Simulation summary

Crystal & Symmetry & System & Method & Remark & Result & measured \\
\hline
TiAgAl2 & P-6m2 & - & PET-MAD-S 1.6 (machine-learned potential) & - & softest optical mode frequency at q = 0 (negative if unstable) 82.18 cm^-1 & - \\
rhombohedral RbYTe$_{2}$ & No. 166 & - & DFT (PBEsol) & - & crystal density 4.964 g/cm3; mean distance to the closest neighbouring atom 3.203 angstrom; unit-cell edge length a 4.443 angstrom; unit-cell edge length c 25.22 angstrom; average nearest-neighbor distance at the 6-coordinate Rb site 3.588 angstrom & - \\
cubic ordered K$_{0.75}$Na$_{0.25}$Cl & No. 221 & - & DFT (PBEsol) & - & VRH shear modulus G 10.86 GPa; VRH Young's modulus 27.64 GPa; highest Gamma-point phonon wavenumber of the calculated cell 173.8 cm^-1; formation energy referenced to the Fm$\bar{3}$m phases of NaCl and KCl 27.94 meV atom⁻¹; Poisson's ratio (Hill) 0.272; longitudinal acoustic velocity (polycrystalline average) 4.108 km/s & - \\
fluorite-type mercury(II) fluoride & - & -2.4% uniaxial deformation along [111], cell otherwise fixed & DFT (PBEsol) & - & strain energy per atom 3.815 meV atom⁻¹; uniaxial tensile stress (negative in compression) -3.089 GPa & - \\
InTe & Fm-3m & at 6 GPa & PW91 & - & N(E) within ~0.2 eV of E$_{F}$ 0.423 states/eV per atom; Fermi velocity averaged over the Fermi surface 10.79 10⁵ m/s & - \\
tetragonal RuCuAl$_{2}$ & No. 123 & - & DFT (PBE) & - & average volume per atom 13.5 Å³ per atom & - \\
tetragonal BaCu$_{2}$S$_{2}$ & No. 139 & - & DFT (PBE) & doubtful & hole effective mass (harmonic mean over directions) 0.391 m_e & - \\
rock-salt TaC & Fm-3m & - & DFT (PBEsol) & - & unit-cell edge length a 4.444 angstrom; crystal density 14.61 g/cm3; mean distance to the closest neighbouring atom 2.222 angstrom & a = 4.455 Å (cubic), density = 14.1 g/cm³ \\
L12 TiPd$_{3}$ & No. 221 & - & DFT (PBE) & - & softest optical mode frequency at q = 0 (negative if unstable) 133.6 cm^-1 & - \\
rhombohedral RbO$_{3}$F & No. 160 & - & PBE+D3(BJ) & - & average volume per atom 20.2 Å³ per atom & - \\
B4 magnesium sulphide & - & - & PBE+D3(BJ) & - & calculated minimum direct band gap 3.515 eV & - \\
CsHgF3 & #221 & at the lattice parameters of CsCdF3 & DFT (PBEsol) & doubtful & hole effective mass (harmonic mean over directions) 0.797 m_e & - \\
Nb2Mo3 & R-3m & - & DFT (PBEsol) & - & softest optical mode frequency at q = 0 (negative if unstable) 199.3 cm^-1; ab-plane electron-phonon resistivity at room temperature 5.075 uOhm cm; phonon-limited resistivity along the c axis at room temperature 5.383 uOhm cm; total EPC strength λ 0.288; conduction-electron mean free path at room temperature 15.58 nm & Nb0.4Mo0.6 (alloy, bcc, Im-3m): electron–phonon coupling constant = 0.31 (by McMillan's formula) \\
tetragonal ordered Mg$_{0.5}$Hg$_{0.5}$S & No. 115 & -2% strain applied along the [001] axis & DFT (PBEsol) & - & mean transverse strain ε$_{trans}$ 0.802 % & - \\
hexagonal ordered Na$_{1.5}$Li$_{1.5}$Sb & No. 187 & - & BLYP+D3(BJ) & doubtful: the cell and its end members may not have kept one structure & formation energy referenced to the P63/mmc phases of Na$_{3}$Sb and Li$_{3}$Sb 72.46 meV atom⁻¹ & - \\
NbC & P-6m2 & - & r2SCAN meta-GGA & - & N(E) within ~0.2 eV of E$_{F}$ 0.785 states/eV per atom; Fermi velocity averaged over the Fermi surface 3.735 10⁵ m/s; direction-averaged ω$_{p}$ 5.384 eV; free-carrier plasma energy in the ab plane 5.604 eV; ħω_p,c 4.915 eV; orientation-averaged ρλ product 7.244 10⁻¹⁶ Ω m² & - \\
hexagonal CaCuP & No. 194 & - & DFT (PBEsol) & - & E$_{form}$ -0.90 eV/atom & - \\
tetragonal BaCdF$_{4}$ & No. 123 & - & HSE06@PBE & - & calculated bandgap energy 6.02 eV & - \\
rhombohedral NaInSe$_{2}$ & No. 166 & - & r2SCAN meta-GGA & - & calculated bandgap energy 1.51 eV & - \\
B1 hafnium mononitride & - & (001) biaxial strain, ε$_{∥}$ = +3%, ε$_{⊥}$ = 0 & DFT (PBEsol) & - & basal-plane ρλ 6.962 10⁻¹⁶ Ω m²; (ρλ)_c 6.595 10⁻¹⁶ Ω m²; strain energy per atom 42.05 meV atom⁻¹; half-trace of the in-plane stress tensor (compression negative) 18.22 GPa & - \\
zinc-blende AlAs & F-43m & at 2 GPa & DFT (PBEsol) & - & VRH shear modulus G 40.21 GPa; VRH Young's modulus 103.4 GPa; single-crystal elastic constant C11 115.5 GPa; single-crystal elastic constant C12 62.84 GPa; single-crystal elastic constant C44 53.39 GPa & AlAs (F-43m) at ambient pressure: shear modulus = 44 GPa, Young's modulus = 116 GPa, C44 = 59 GPa; AlAs (zinc blende, F-43m) at ambient pressure: C12 = 57.2 GPa (300 K); AlAs (zincblende, F-43m) at ambient pressure: C11 = 119 GPa (298 K) \\
hexagonal diamond elemental silicon & No. 194 & - & DFT (PBE) & - & average volume per atom 20.4 Å³ per atom & Si (Fd-3m): volume = 20.02 Å³/atom (298 K, diffraction) \\
tetragonal ordered Sc$_{0.5}$Al$_{0.5}$N & No. 115 & - & DFT (PBEsol) & - & crystal density 3.382 g/cm3; mean distance to the closest neighbouring atom 1.966 angstrom; unit-cell edge length a 3.251 angstrom; unit-cell edge length c 4.644 angstrom; average nearest-neighbor distance at the 4-coordinate Sc site 2.067 angstrom & - \\
NaAlSi & P4/nmm & -1% biaxial strain in the (001) plane & SevenNet-0 (machine-learned potential) & - & strain energy per atom 0.842 meV atom⁻¹; half-trace of the in-plane stress tensor (compression negative) -0.645 GPa & - \\
InBPSb & R3m & +3% biaxial strain in the (0001) plane & PET-MAD-S 1.6 (machine-learned potential) & - & strain energy per atom 18.34 meV atom⁻¹; half-trace of the in-plane stress tensor (compression negative) 4.297 GPa & - \\
rhombohedral Ca$_{2}$AsCl & No. 166 & - & PET-OMAD-S (machine-learned potential) & - & incompressibility 36 GPa & - \\
Heusler YAg$_{2}$In & - & - & DFT (PBEsol) & - & unit-cell edge length a 6.878 angstrom; crystal density 8.564 g/cm3; mean distance to the closest neighbouring atom 2.978 angstrom & a = 6.914 Å (diffraction) \\
wurtzite aluminium phosphide & No. 186 & - & DFT (PBEsol) & - & single-crystal elastic constant C44 35.93 GPa; highest Gamma-point phonon wavenumber of the calculated cell 433.2 cm^-1; Poisson's ratio (Hill) 0.283; longitudinal acoustic velocity (polycrystalline average) 7.870 km/s; transverse wave speed c$_{T}$ in a polycrystalline solid 4.328 km/s; Debye temperature from elastic constants 525.1 K & AlP (F-43m): Debye temperature = 687 K (300 K) \\
cubic K$_{3}$BrO & No. 221 & - & PBE+D3(BJ) & - & average volume per atom 27.9 Å³ per atom & - \\
trigonal CaZn$_{2}$Sb$_{2}$ & No. 164 & pressurized to 0.5 GPa & DFT-LDA & - & N(E) within ~0.2 eV of E$_{F}$ 0.046 states/eV per atom & - \\
zinc-blende GaAs & F-43m & - & DFT (PBE) & - & average volume per atom 23.7 Å³ per atom & volume = 22.59 Å³/atom (diffraction) \\
delafossite copper(I) gallium oxide & - & +3.6% uniaxial deformation along [0001], cell otherwise fixed & DFT-LDA & doubtful & hole effective mass (harmonic mean over directions) 0.992 m_e & - \\